DFT results

rock-salt lead selenide (Fm-3m, no. 225) by GFN1-xTB (tight binding) → arithmetic mean of the Voigt and Reuss shear moduli 47.39 GPa, Hill Young's modulus E_H 122.3 GPa, C11 284.4 GPa, C12 3.37 GPa, C44 18.07 GPa, polycrystalline Poisson's ratio ν (Hill average) 0.290 [lab value: shear modulus = 25.9 GPa (clausthalite), Young's modulus = 64.3 GPa (polycrystal, resonant ultrasound spectroscopy), C11 = 124 GPa (cubic), C12 = 19 GPa (300 K), C44 = 16.42 GPa (rock salt, 195.8 K), Poisson's ratio = 0.291 (isotropic average of measured elastic constants)]
Ca3CoTiO6 (R-3c, no. 167) by rigid-ion Morse (force field) → arithmetic mean of the Voigt and Reuss shear moduli 56.50 GPa, Hill Young's modulus E_H 145.3 GPa, C11 180.5 GPa, C12 93.00 GPa, C13 50.70 GPa, C33 273.8 GPa
In3Ga3P3SbAs2 (Cm, no. 8) by PET-OMAD-S (machine-learned potential) → arithmetic mean of the Voigt and Reuss shear moduli 28.31 GPa, Hill Young's modulus E_H 73.23 GPa, largest normal-mode wavenumber at the simulation cell's Brillouin-zone center 337.9 cm-1, mixing enthalpy with respect to P1 InGaPAs and P1 InGaPSb 15.82 meV/atom, polycrystalline Poisson's ratio ν (Hill average) 0.293, calculated Vickers hardness (empirical relation) 4.275 GPa
GeSSe (P3m1, no. 156) by RPBE+D3 → arithmetic mean of the Voigt and Reuss shear moduli 22.63 GPa, Hill Young's modulus E_H 56.03 GPa, C11 131.2 GPa, C12 36.96 GPa, C13 10.30 GPa, C33 30.22 GPa
zinc telluride (ZnTe) (F-43m, no. 216) by MACE-MPA-0 (machine-learned potential) → arithmetic mean of the Voigt and Reuss shear moduli 20.50 GPa, Hill Young's modulus E_H 53.57 GPa, C11 62.66 GPa, C12 37.95 GPa, C44 28.78 GPa, polycrystalline Poisson's ratio ν (Hill average) 0.307 [lab value: shear modulus = 23.4 GPa, Young's modulus = 61.1 GPa, C11 = 71.3 GPa (cubic), C12 = 40.8 GPa (zincblende, 298 K), C44 = 31.1 GPa (cubic, single crystal, 298 K), Poisson's ratio = 0.3 (isotropic average of measured elastic constants)]
In6P4SbAs (Pm) by PET-OMat-S (machine-learned potential) → arithmetic mean of the Voigt and Reuss shear moduli 27.09 GPa, Hill Young's modulus E_H 68.95 GPa, largest normal-mode wavenumber at the simulation cell's Brillouin-zone center 301.4 cm-1, mixing enthalpy with respect to Pm In3P2As and Pm In3P2Sb 4.069 meV/atom
LaYNb2O8 (C2, no. 5) by MACE-MPA-0+D3(BJ) (machine-learned potential) → arithmetic mean of the Voigt and Reuss shear moduli 54.77 GPa, Hill Young's modulus E_H 144.1 GPa
Ba5SrPbSnO2 (P4/mmm) by SevenNet-0+D3(BJ) (machine-learned potential) → arithmetic mean of the Voigt and Reuss shear moduli 17.78 GPa, Hill Young's modulus E_H 46.89 GPa, C11 66.81 GPa, C12 30.16 GPa, C13 32.72 GPa, C33 62.37 GPa
ScInGa4Al6N12 (P1, no. 1) by MACE-MPA-0 (machine-learned potential) → arithmetic mean of the Voigt and Reuss shear moduli 92.84 GPa, Hill Young's modulus E_H 234.4 GPa, largest normal-mode wavenumber at the simulation cell's Brillouin-zone center 766.8 cm-1, mixing enthalpy with respect to Cm InGa2Al3N6 and Cm ScGa2Al3N6 -3.525 meV/atom, polycrystalline Poisson's ratio ν (Hill average) 0.262, v_L (polycrystal) 7.954 km/s
CoNiGeSi (Pmc21) by SevenNet-0 (machine-learned potential) → arithmetic mean of the Voigt and Reuss shear moduli 41.88 GPa, Hill Young's modulus E_H 115.6 GPa
Al2InGaO6 (R3, no. 146) by SevenNet-0 (machine-learned potential) → arithmetic mean of the Voigt and Reuss shear moduli 90.02 GPa, Hill Young's modulus E_H 233.1 GPa, largest normal-mode wavenumber at the simulation cell's Brillouin-zone center 668.1 cm-1, mixing enthalpy with respect to R3c AlInO3 and R3c AlGaO3 12.78 meV/atom, polycrystalline Poisson's ratio ν (Hill average) 0.295, v_L (polycrystal) 7.454 km/s
ordered InSb0.75As0.25 (P-43m, no. 215) by PET-OMat-S (machine-learned potential) → arithmetic mean of the Voigt and Reuss shear moduli 18.73 GPa, Hill Young's modulus E_H 48.08 GPa, mixing enthalpy with respect to F-43m InAs and F-43m InSb 10.79 meV/atom, polycrystalline Poisson's ratio ν (Hill average) 0.283, calculated Vickers hardness (empirical relation) 2.829 GPa, v_L (polycrystal) 3.396 km/s
ordered Zn0.75Cd0.25S (P-43m, no. 215) by Stillinger-Weber (force field) → arithmetic mean of the Voigt and Reuss shear moduli 35.67 GPa, Hill Young's modulus E_H 93.93 GPa, mixing enthalpy with respect to F-43m CdS and F-43m ZnS 9.970 meV/atom, polycrystalline Poisson's ratio ν (Hill average) 0.317, v_L (polycrystal) 5.560 km/s, S-wave velocity of the polycrystalline material 2.879 km/s
Mg2HfZrTi2O10 (Cm, no. 8) by MACE-MPA-0+D3(BJ) (machine-learned potential) → arithmetic mean of the Voigt and Reuss shear moduli 63.48 GPa, Hill Young's modulus E_H 166.4 GPa, largest normal-mode wavenumber at the simulation cell's Brillouin-zone center 728.0 cm-1, mixing enthalpy with respect to Amm2 MgZrTiO5 and Amm2 MgHfTiO5 0.081 meV/atom, polycrystalline Poisson's ratio ν (Hill average) 0.310, v_L (polycrystal) 6.969 km/s
Pt2Ni5 (R-3m, no. 166) by EAM (force field) → arithmetic mean of the Voigt and Reuss shear moduli 61.93 GPa, Hill Young's modulus E_H 166.8 GPa, C11 284.2 GPa, C12 146.4 GPa, C13 122.8 GPa, C33 285.2 GPa
TaMoC2 (Imm2, no. 44) by PET-OMAD-S (machine-learned potential) → arithmetic mean of the Voigt and Reuss shear moduli 177.6 GPa, Hill Young's modulus E_H 445.6 GPa, polycrystalline Poisson's ratio ν (Hill average) 0.254, v_L (polycrystal) 6.802 km/s, S-wave velocity of the polycrystalline material 3.904 km/s, Θ_D (elastic) 585.5 K